Computed values

According to DFT (r2SCAN), calcite-type indium borate (-4.5% equibiaxial strain in (10-10)) has a mh* (harmonic average over directions) of 1.333 m0, a strain energy per atom of 39.09 meV per atom and an average of the two in-plane principal stresses (tension taken as positive) of -13.24 GPa.

At the SevenNet-l3i5 (machine-learned potential) level, NaSnS2 in Fd-3m shows an ω_max(Γ) of the simulation cell of 238.2 1/cm and a ΔE vs. R-3m order of 9.270 meV per atom.

According to GFN1-xTB (tight binding), Ga2AlAs3 in Cm has a cell volume per atom of 23.2 Å^3/atom.

At the DFT-PBE level, a freestanding sheet of CdI2 (cadmium iodide) shows an ionization energy of 6.42 eV.

According to HSE06@PBE, rocksalt cesium fluoride in Fm-3m has a calculated Eg^dir of 7.727 eV.

According to DFT (r2SCAN), a sheet of MoSeTe (+2.4% biaxial strain in its plane) has an EA of 4.28 eV.

According to PET-OMAD-S (machine-learned potential), cubic SrNbO3 (-1.5% [110] uniaxial strain) (remark: without LO-TO splitting) has a highest phonon wavenumber at q = 0 (without LO–TO splitting) of 628 1/cm.

At the PET-MAD-S 1.6 (machine-learned potential) level, a freestanding sheet of NbMoSe4 (both in-plane lattice constants changed by -0.8%) shows a strain energy per atom of 1.482 meV per atom and an avg. in-plane σ2D (tension > 0) of -0.891 N/m.

At the DFT-PBEsol level, TaNiAl2 in I4/mmm (under 3 GPa) shows a cell parameter a of 3.829 angstrom, a length of lattice vector c of 7.748 angstrom, a density of 8.582 g/cm³, a ⟨dNN⟩ of 2.708 angstrom, a minimum first-shell distance around Ni of 2.708 angstrom and a longest Ni bond length in the first coordination shell of 2.724 angstrom.

At the LDA+U level, Cd2MgWO6 in I4/m (remark: without LO-TO splitting) shows a highest phonon wavenumber at q = 0 (without LO–TO splitting) of 883 1/cm.

According to DFT-PBEsol, HfV in P-6m2 (under 5 GPa) has a cell parameter a of 2.982 angstrom, a length of lattice vector c of 4.466 angstrom, a density of 11.08 g/cm³, a ⟨dNN⟩ of 2.820 angstrom, a minimum first-shell distance around V of 2.820 angstrom and a longest V bond length in the first coordination shell of 2.982 angstrom.

At the DFT (LDA) level, Cu2NiSn in Fm-3m shows a DOS within ~0.2 eV of EF of 0.412 states/eV per atom and a mean carrier speed at the Fermi energy of 7.651 10⁵ m/s.

According to DFT-PBE, wurtzite boron nitride (+1.5% equibiaxial strain in (0001)) has a cell volume per atom of 6.2 Å^3/atom. In the lab, unstrained BN (F-43m) shows a volume of 5.91 Å³/atom (diffraction).

According to DFT-PBEsol, CdZnS2 in P63mc (+2% biaxial strain in the (10-10) plane) has a length of lattice vector c of 13.32 angstrom, a density of 4.492 g/cm³, a ⟨dNN⟩ of 2.387 angstrom, a minimum first-shell distance around S of 2.336 angstrom, a longest S bond length in the first coordination shell of 2.540 angstrom and an ε⊥ (normal to the (10-10) plane) of -1.996 %.

According to DFT-PBEsol, CaPbS2 in R-3m has a formation energy of -1.37 eV atom⁻¹.

According to DFT (LDA), TaAl5 in P-3m1 has a DOS within ~0.4 eV of EF of 0.455 states/eV per atom.